the bands' velocities (r2SCAN, with PBEsol's spin-orbit correction) predicts that Sb2Ta2W3 [I4/mmm] (spin-orbit: if heavy) has a r²SCAN intraband plasma frequency with spin-orbit coupling correction, if any of 2.63 eV.
DFT-r2SCAN predicts that Fe3Ni2 [I4/mmm] has a shear modulus of 52 GPa and a modulus of elasticity in tension of 142 GPa. When Fe0.60Ni0.40 (alloy, Fm-3m) is measured, the shear modulus is 72 GPa (paramagnetic-state modulus).
Boltzmann equation in r2SCAN+U+rVV10 predicts that F8PtV [Pmna] (temperature: 300) has a mean phonon linewidth normalized by frequency (Γ/ω) at T = 300 K in r2SCAN+U with dispersion corrections of 3.6 % and an off-diagonal share of the phonon thermal conductivity at 300 K in an r2SCAN+U BTE calculation of 9.15 %.
r2SCANh gives Cd8O24Ti7Zr [R3] an ε∞ of 5.11, a frequency of the lowest-lying optic mode at the zone centre of 75 1/cm and a wavenumber of the highest vibrational mode at the Brillouin zone center with TO–LO splitting of 804 1/cm.
DFT-r2SCAN predicts that CrN2Ti [R-3m] has a shear modulus of 193 GPa and a modulus of elasticity in tension of 472 GPa.
DFT-r2SCAN gives C3Ca2 [I-43d] a heat of formation of -0.13 eV atom⁻¹.
DFT-r2SCAN gives La2O4 [C2/m] a heat of formation of -3.14 eV atom⁻¹.
DFT-HSE06 gives anatase (O2Ti) (remark: without LO-TO splitting) an ω_max(Γ) of 639 1/cm. In the lab, it shows a highest zone-centre phonon of 639 cm⁻¹ (anatase, powder, Raman).
DFT-PBEsol gives ClHfK2Te2 [P-3m1] (wavelength: 555, thickness: 200) an a* of 6, a colour coordinate b* of -3, a CIELAB chroma of 7, a planar-surface αs of 71 %, a visible light transmittance of a film 200 nm thick of 11 % and an energy width of the hyperbolic regime of 0.63 eV.
DFT-r2SCAN gives the (20-21) surface of Cr3Tc2C4 [P63/mmc] (no spin) a WF of 4.88 eV.
DFT-r2SCAN predicts that ScAl3N4 [Pmn21] has a heat of formation of -1.66 eV atom⁻¹.
DFT-r2SCAN predicts that CdInPS [R3m] has a heat of formation of -0.58 eV atom⁻¹.